Computed values

Q: What does r2SCAN+rVV10 give for V3O7 (space group C2/c) (remark: the magnetic order is undecided)?
A: The maximum local moment m<sub>max</sub> is 0.71 Bohr magnetons, the magnetisation μ<sub>0M</sub> is 0.12 T and the lowest energy among non-FM spin configurations, referenced to FM is 1 meV per magnetic atom.

Q: What does r2SCAN+rVV10 give for BaBi2Te4 (space group Pnma)?
A: The shear modulus G is 17 GPa and the Young's modulus is 45 GPa.

Task: estimate the HSE06 result for ZnInSbTe (space group Pmn2<sub>1</sub>).
Answer: theoretical minimum vertical gap between the valence and conduction bands 1.04 eV

Task: estimate the HSE06 result for Rb<sub>13</sub>K<sub>4</sub>CuC<sub>18</sub>O<sub>18</sub>N<sub>18</sub> (space group C2).
Answer: theoretical band gap E<sub>g</sub> 4.88 eV

As measured, AlAs (F-43m) has a formation enthalpy of -116.3 kJ/mol (298.15 K).
Q: What does r²SCAN give for AlAs (aluminium arsenide) (space group Pbca)?
A: The E<sub>f</sub> is -0.58 eV atom⁻¹.

Q: What does HSE06 give for SbO<sub>2</sub>(OH)·H<sub>2</sub>O (space group P2<sub>1</sub>)?
A: The theoretical minimum vertical gap between the valence and conduction bands is 4.44 eV.

Q: What does r²SCAN give for La<sub>2</sub>IrO<sub>4</sub> (space group I4/mmm) (remark: the magnetic order is undecided)?
A: The maximum local moment m<sub>max</sub> is 0.51 Bohr magnetons, the magnetisation μ<sub>0M</sub> is 0.11 T, the Fermi-level spin polarization magnitude is 91 % and the lowest energy among non-FM spin configurations, referenced to FM is -0.1 meV per magnetic atom.

Task: estimate the r²SCAN result for the (010) surface of Sc4Bi3Te (space group Cmmm) (remark: on the Sc2BiTe side of (010), next to Bi and Sc, at a higher saddle than the lowest, with the bond at 1.36 Å).
Answer: r²SCAN transition state energy for dissociative chemisorption of N<sub>2</sub> 1.850 eV

Task: estimate the r²SCAN result for Sc7GaN7 (space group P4/nmm).
Answer: equilibrium crystal shape (ECS) elongation 1 and relative area of the most exposed facet family in the Wulff construction 95 %

Task: estimate the r²SCAN result for Sc<sub>2</sub>AgZn (space group Fm-3m).
Answer: B<sub>0</sub> 86 GPa

Task: estimate the r²SCAN result for Fe<sub>10</sub>Si<sub>6</sub>B (space group P-31m).
Answer: maximum local moment m<sub>max</sub> 1.96 Bohr magnetons, magnetisation μ<sub>0M</sub> 1.09 T, Fermi-level spin polarization magnitude 39 % and lowest energy among non-FM spin configurations, referenced to FM 62 meV per magnetic atom

Q: What does r²SCAN give for SrGa2Se4 (space group Fddd)?
A: The E<sub>f</sub> is -1.24 eV atom⁻¹.

Q: What does r²SCAN give for AlGeVO5 (space group Pnma)?
A: The maximum local moment m<sub>max</sub> is 1.51 Bohr magnetons, the magnetisation μ<sub>0M</sub> is 0.00 T and the lowest energy among non-FM spin configurations, referenced to FM is -9 meV per magnetic atom.

Task: estimate the r2SCAN+rVV10 result for LaAgSb<sub>2</sub> (space group P4/nmm).
Answer: crystal density 7.70 g/cc, cohesive energy of the solid 4.11 eV atom⁻¹ and N(E<sub>F</sub>) 0.167 per eV per atom

Q: What does r²SCAN give for the (001) facet of YWC<sub>2</sub> (space group Pnma)?
A: The surface energy per unit area is 1.84 J/m^2.

Q: What does HSE06 give for MgZnAl<sub>2</sub>As<sub>2</sub>Te<sub>2</sub> (space group P-42<sub>1</sub>m)?
A: The theoretical band gap E<sub>g</sub> is 2.45 eV.

Q: What does r2SCAN+rVV10 give for Mg8Ni7ZnBi8 (space group F-43m)?
A: The E<sub>f</sub> is -0.20 eV atom⁻¹.

Task: estimate the PBEsol result for Ta3RuSn2C (space group Fd-3m).
Answer: E<sub>f</sub> -0.28 eV atom⁻¹

In experiments on InGaO3 (β-Ga2O3 type, C2/m), the band gap is 3.3 eV (approximate).
Q: What does HSE06 give for InGaO3 (space group Pna21)?
A: The theoretical minimum vertical gap between the valence and conduction bands is 3.33 eV and the theoretical E<sub>g</sub> (with SOC) is 3.30 eV.

In the lab, MgF2 (P42/mnm) shows a band gap of 12.4 eV (reflectance).
Q: What does HSE06 give for rutile MgF2 (space group P42/mnm)?
A: The theoretical band gap E<sub>g</sub> is 9.47 eV.

Q: What does r2SCAN+U give for FeTi<sub>4</sub>Sn<sub>3</sub>O<sub>16</sub> (space group C2/m) (element: O)?
A: The surface V_O formation energy is -0.30 eV.

Q: What does r²SCAN give for GaTi21O11 (space group R3m)?
A: The crystal density is 5.17 g/cc, the energy relative to competing phases is 50 meV atom⁻¹, the cohesive energy of the solid is 5.97 eV atom⁻¹ and the N(E<sub>F</sub>) is 0.30 per eV per atom.

Q: What does r²SCAN give for Ge2MoN4 (space group R3m)?
A: The B<sub>0</sub> is 92 GPa.

Task: estimate the r2SCAN+rVV10 result for Hf<sub>10</sub>Ta<sub>2</sub>Be<sub>4</sub>HgSi<sub>8</sub>Te<sub>4</sub> (space group P2/m).
Answer: equilibrium crystal shape (ECS) elongation 1.02, flatness of the crystal's equilibrium form 8.24, relative area of the most exposed facet family in the Wulff construction 81 %, mean surface energy of the equilibrium morphology 0.43 J/m^2 and sphericity of the equilibrium crystal shape 0.48